DFT results

VSi2 in I4/mmm; PBEsol; volume: 12.5 Å³ per atom [measured: VSi2 (P6422): volume 12.82 Å³/atom (diffraction)]
HfZrB4 in P6/mmm, 2 + 2 superlattice; PBEsol; volume: 9.9 Å³ per atom